According to HSEsol, FrAg3S2 (space group P-3m1, trigonal) has a cell volume per atom of 32.0 Å³ per atom. According to r2SCAN meta-GGA, Sr2NF (space group Fd-3m, cubic) has a computed direct gap Eg^dir of 1.76 eV. According to r2SCAN+rVV10, K2NaSb (space group P4/nmm, tetragonal) has an enthalpy of formation of -0.57 eV atom⁻¹. At the DFT (PBE) level, Th3P4-type Ti3N4 (space group I-43d) shows a magnetic moment of 0.00 Bohr magnetons per atom. At the r2SCAN meta-GGA level, TiMnP (space group Pnma, orthorhombic) shows a magnetic moment of 0.67 Bohr magnetons per atom. At the r2SCAN meta-GGA level, ZnMoO4 (space group I-4, tetragonal) shows a cell volume per atom of 24.9 Å³ per atom. Experimentally, ZnMoO4 (P-1) has a volume of 14.27 Å³/atom (diffraction). According to r2SCAN meta-GGA, Be2ReO3(CN)3 (space group R3, rhombohedral) has a computed bandgap of 1.20 eV. At the r2SCAN meta-GGA level, VOs2 (space group Pnma, orthorhombic) shows a cell volume per atom of 13.8 Å³ per atom. At the DFT (PBE) level, Ba2Cr2V3O9 (space group P4/mmm, tetragonal) shows a magnetic moment of 0.01 Bohr magnetons per atom. At the r2SCAN+rVV10 level, Ba4PtN2 (space group P2/m, monoclinic) shows a cell volume per atom of 29.3 Å³ per atom. According to r2SCAN+rVV10, Tl2SeBr4 (space group I4/mmm, tetragonal) has an enthalpy of formation of -0.58 eV atom⁻¹. According to GW (G0W0 from HSE06), AgAuF4 (space group I4/mcm) (start: HSE06) has a computed bandgap of 3.91 eV.